Calculated properties

hybrid DFT (HSE06) run on orthorhombic N6 Sr1 [Fddd] finished: a = 6.120 angstrom, lattice parameter b = 11.58 angstrom, c = 12.03 angstrom, theoretical density = 2.674 g/cm^3, average nearest-neighbour interatomic distance = 1.384 angstrom, minimum distance from Sr to its nearest neighbors = 2.705 angstrom; vs expt.: a = 6.12, b = 11.546, c = 11.826 Å (single crystal, single-crystal X-ray diffraction, on the paper's own axes), density 2.73 g/cm³